Simulation summary

We ran PET-OMAD-S (machine-learned potential) on Ga5AlN6 (#8) and found that its Debye characteristic temperature from elastic data is 631.5 K.
We ran r²SCAN on O3-NaCoO2 (R-3m) and found that its cell parameter a is 2.884 Å, its cell parameter along the c axis is 15.45 Å, its mass per unit volume is 5.100 g cm⁻³, its mean NN distance is 2.027 Å, its shortest Co nearest-neighbour distance is 1.935 Å and its longest center-to-vertex distance in the Co coordination polyhedron is 1.935 Å. In experiments on it, a = 2.888, c = 15.599 Å (rhombohedral layered, 300 K, hexagonal setting, powder XRD).
We ran r²SCAN on NbWS4 (#187) (remark: doubtful: it includes the strain energy of another functional's geometry) and found that its formation enthalpy is -1.00 eV/atom.
When ordered Sn0.25Si0.75 (#115) (+0.75% uniaxial strain along [110]) is calculated with GFN1-xTB (tight binding), the mean atomic volume is 24.2 A^3/atom.
We ran MS2 on ordered MoS1.5Se0.5 (#156) (at 1.5 GPa) and found that its calculated smallest direct gap is 1.286 eV.
When a sheet of Hf3ZrSe8 (+1.5% biaxial strain in its plane) is calculated with r²SCAN, the ionization energy is 6.10 eV.
When SnSiO4 (P-3m1) (on the lattice of GeSiO4) is calculated with HSE, the calculated smallest direct gap is 4.849 eV.
When Ti11VO24 (#25) is calculated with r²SCAN, the calculated band-gap energy is 0.71 eV.
We ran GGA-PBEsol on Ca3Ga (#225) and found that its density of states N(E) averaged over approximately EF ± 0.2 eV is 0.716 states/eV per atom and its mean Fermi velocity ⟨vF⟩ is 3.765 10⁵ m/s.
When ZrW3Si2Ge2 (#25) is calculated with GGA-PBEsol, the mass per unit volume is 11.12 g cm⁻³, the mean NN distance is 2.586 Å, the cell parameter a is 3.112 Å, the cell parameter along the b axis is 7.757 Å, the cell parameter along the c axis is 5.220 Å and the average distance from the W site to its 12 nearest neighbors is 2.832 Å.
When VNb2CN2 (#71) is calculated with LDA (remark: doubtful), the density of states N(E) averaged over approximately EF ± 0.2 eV is 0.553 states/eV per atom.
When Sr2RuNbO6 (#87) (-0.5% biaxial strain in the (001) plane) is calculated with GGA-PBE, the density of states N(E) averaged over approximately EF ± 0.2 eV is 0.334 states/eV per atom, the DOS spin polarization near EF is -86.03 %, the largest single-site spin moment (m_max) is 0.768 μ_B, the E(ε) − E(0) is 0.733 meV atom⁻¹ and the ⟨σ∥⟩ (tension positive) is -1.555 GPa.
We ran optB88-vdW on TaPd (#129) and found that its density of states N(E) averaged over approximately EF ± 0.2 eV is 0.610 states/eV per atom and its mean Fermi velocity ⟨vF⟩ is 4.259 10⁵ m/s.
When Co3NiSi4 (R3) (-3% biaxial strain in the (0001) plane) is calculated with GGA-PBE, the mean atomic volume is 10.6 A^3/atom.
When AlInGa4As6 (#8) (+1.2% biaxial strain in the (001) plane) is calculated with MACE-MPA-0 (machine-learned potential), the mean atomic volume is 25.0 A^3/atom.
We ran LDA on Ga2AlInAsSb3 (#8) and found that its mean atomic volume is 27.7 A^3/atom.
When Ba4HfSnNb2O12 (#123) is calculated with MACE-MPA-0 (machine-learned potential), the formation enthalpy is -2.91 eV/atom.
When MgZn2O3 (#119) is calculated with HSE, the calculated smallest direct gap is 3.179 eV. Experiment gives MgZn2O3 (alloy, P63mc) a band gap of 3.99 eV (film, optical transmission).
We ran SevenNet-0 (machine-learned potential) on Sr3YSi8 (#155) and found that its elastic tensor component C11 is 75.48 GPa, its elastic tensor component C12 is 60.61 GPa, its elastic tensor component C13 is 53.79 GPa, its elastic tensor component C33 is 95.25 GPa and its elastic tensor component C44 is 2.46 GPa.
We ran MACE-MPA-0 (machine-learned potential) on ordered Zr0.5Hf0.5O2 (#119) (on the lattice of ZrTiO4) and found that its elastic tensor component C11 is 400.4 GPa, its elastic tensor component C12 is 172.6 GPa, its elastic tensor component C13 is 189.4 GPa, its elastic tensor component C33 is 249.9 GPa and its elastic tensor component C44 is -6.81 GPa.
We ran optB88-vdW on HfMoTi2O8 (Cmmm) and found that its magnetic moment per atom is 0.17 μB per atom.
We ran r²SCAN on Cs2Ni3TiF12 (#166) and found that its magnetic moment per atom is 0.11 μB per atom.
When YAuO3 (R32) (on the lattice of YInO3) is calculated with HSE, the calculated band-gap energy is 0.00 eV.
We ran r²SCAN+D3(BJ) on Ta3VO10 (Pm) and found that its calculated smallest direct gap is 1.940 eV.